According to HSE06, ordered Hg₀.₄Cd₀.₆Se₀.₈Te₀.₂ (Imm2) (biaxial ε∥ = +1%, (100) plane) has a calculated band gap of 0.58 eV.
According to LDA, B₄Nb₃ (Immm) (biaxial ε∥ = +1%, (100) plane) has a calculated band gap of 0.00 eV. Experiment gives unstrained B4Nb3 (Immm) a band gap of 0 eV (metallic, no gap).
According to optPBE-vdW, ordered BaMnRhAs₁.₅P₀.₅ (C2) (under 4.5 GPa) has a calculated band gap of 0.00 eV.
According to MS-PBEl, MnS2 (Fd-3m) has a calculated band gap of 0.00 eV. Experiment gives MnS2 (Pa-3) a band gap of 2.0 eV (approximate value quoted from Zhou et al.).
According to PBEsol, ordered MgTe₀.₂₅Se₀.₂₅S₂.₅ (P-1) has a calculated band gap of 0.00 eV.
At the r2SCANh level, Ag2ZnSiSSe3 (Cc) shows a calculated band gap of 1.40 eV.
According to PBEsol+DMFT, O₈Pd₄Sr (R-3m) (biaxial ε∥ = +1.5%, (0001) plane) has a calculated band gap of 0.70 eV.
At the HSE06 level, AsSe₄Y₅ (Immm) shows a calculated band gap of 0.00 eV.